Computed values

rhombohedral BiMn3Na2O8 (R-3m, no. 166) by PBE+U → lattice constant a 6.232 Å, lattice constant c 16.23 Å
AuInClBr (Amm2), on the lattice of AgInClBr by optB88-vdW → mean Fermi velocity 3.787 10⁵ m/s
trigonal Ga3InSe2S2 (P3m1, no. 156), uniaxial strain ∥ [1-100]: -1.5% by MACE-MPA-0+D3(BJ) (machine-learned potential) → volume 24.5 Å³ per atom
L12 Pd3La by PBE (remark: doubtful) → density of states within about 0.2 eV of the Fermi level 0.259 states/eV per atom, mean Fermi velocity 7.218 10⁵ m/s
AuIn (P4/mmm) by PBEsol+D3(BJ) (remark: doubtful: it includes the strain energy of another functional's geometry) → energy of formation -0.12 eV per atom [experiment: AuIn (phase not stated): formation enthalpy -10.8 kcal/mol (298.15 K)]
half-Heusler BiPtLa by PBEsol → lowest optical phonon at the zone centre (negative if imaginary) 89.54 cm⁻¹
CuPt-ordered GaInSb2 by PET-OMAD-S+D3(BJ) (machine-learned potential) → volume 30.4 Å³ per atom
rhombohedral ZnPbSe2 (R-3m, no. 166) by PBEsol → energy of formation -0.44 eV per atom
orthorhombic Pb2Cs2Br5I (Cmmm, no. 65) by LDA → mean electron mass 0.18 electron masses
monoclinic Ge3Si3N8 (C2, no. 5), biaxially strained by +2% in the (010) plane by PBEsol → theoretical smallest direct gap 2.813 eV
orthorhombic In2Cu3Ni3 (Pmm2, no. 25) by r2SCAN → density of states within about 0.2 eV of the Fermi level 0.495 states/eV per atom
RuFeAl2 (P4/mmm) by SevenNet-0 (machine-learned potential) → elastic constant C44 97.83 GPa, Poisson's ratio (Hill average) 0.292, longitudinal speed of sound in a polycrystal 5.911 km/s, transverse speed of sound in a polycrystal 3.205 km/s, elastic Debye temperature 454.6 K
tetragonal GaScN2 (P4/mmm, no. 123), at the lattice parameters of ScAlN2 by PET-OMat-S (machine-learned potential) → shear modulus (Hill average) 152.0 GPa, Young's modulus (Hill average) 375.8 GPa, elastic constant C11 465.6 GPa, elastic constant C12 109.0 GPa, elastic constant C13 143.3 GPa, elastic constant C33 417.1 GPa
monoclinic AlGaIn4Sb6 (Cm, no. 8) by PET-MAD-S 1.6 (machine-learned potential) → bulk modulus 45 GPa
NbMoS2Se2 (Pm) by PBE+D3(BJ) → mean distance from the Nb site to its 6 nearest neighbours 2.518 Å
trigonal InYN2 (P-3m1, no. 164), at 6 gigapascals by PBEsol → lattice constant a 3.345 Å, lattice constant c 16.10 Å, density 7.398 g/cm³, mean distance to the nearest neighbour 2.347 Å, shortest distance from In to its first shell of neighbours 2.331 Å, longest distance from In to its first shell of neighbours 2.333 Å
orthorhombic Bi2Y (Cmce, no. 64) by PBEsol → lattice constant a 6.393 Å, lattice constant b 6.274 Å, lattice constant c 17.49 Å, density 9.599 g/cm³, mean distance to the nearest neighbour 3.138 Å
monoclinic Ga5AlP6 (Cm, no. 8) by PBE (remark: doubtful) → mean electron mass 0.35 electron masses
trigonal CdMgSe2 (P3m1, no. 156) by LDA → shear modulus (Hill average) 15.08 GPa, Young's modulus (Hill average) 41.39 GPa, elastic constant C11 76.19 GPa, elastic constant C12 47.13 GPa, elastic constant C13 39.66 GPa
Mo4Se5Te3 (Pm) by MS2 (remark: doubtful: it includes the strain energy of another functional's geometry) → energy of formation -0.53 eV per atom
trigonal GeHf2C2Sn (P3m1, no. 156) by SCAN (remark: doubtful: it includes the strain energy of another functional's geometry) → energy of formation 0.09 eV per atom
orthorhombic AlCrO2Cl2 (Pmm2, no. 25), ε = +3% along [010], all other strain components zero by PBE → largest spin moment on one atom 2.421 μB
orthorhombic GeSiO4 (Cmmm, no. 65), uniaxial strain ∥ [010]: +3% by rigid-ion Morse (force field) → volume 9.0 Å³ per atom
Cu3Au-type PtNi3 by PBEsol → density of states within about 0.2 eV of the Fermi level 1.649 states/eV per atom, spin polarisation near the Fermi level -70.83 %, largest spin moment on one atom 0.754 μB
tetragonal YPS4 (I-4, no. 82) by PET-OMAD-S (machine-learned potential) (remark: doubtful: the cell is unstable against strain in DFT) → bulk modulus 31 GPa
rhombohedral Ga7Cs (R-3m, no. 166) by MS2 → density of states within about 0.4 eV of the Fermi level 0.149 states/eV per atom
Ge2Ga2Se5 (P-3m1) by PBE → density of states within about 0.2 eV of the Fermi level 0.174 states/eV per atom
hexagonal BiGa2Cl (P-6m2, no. 187) by MACE-MPA-0 (machine-learned potential) (remark: doubtful: it includes the strain energy of another functional's geometry) → energy of formation -0.25 eV per atom
anatase TiO2 by SevenNet-0+D3(BJ) (machine-learned potential) → volume 11.5 Å³ per atom [experiment: volume 11.36 Å³/atom (diffraction)]
monoclinic MnBiS3 (C2/m, no. 12) by optB88-vdW → volume 22.3 Å³ per atom
Mn4SeTe3 (P4mm), +0.5% biaxial strain in the (001) plane by rev-vdW-DF2 → lattice constant a 4.083 Å, lattice constant c 12.00 Å, density 5.655 g/cm³, mean distance to the nearest neighbour 2.589 Å, shortest distance from Te to its first shell of neighbours 2.654 Å, longest distance from Te to its first shell of neighbours 2.659 Å
Ba2LaNbO6 (C2/m) by PBE → elastic Debye temperature 349.4 K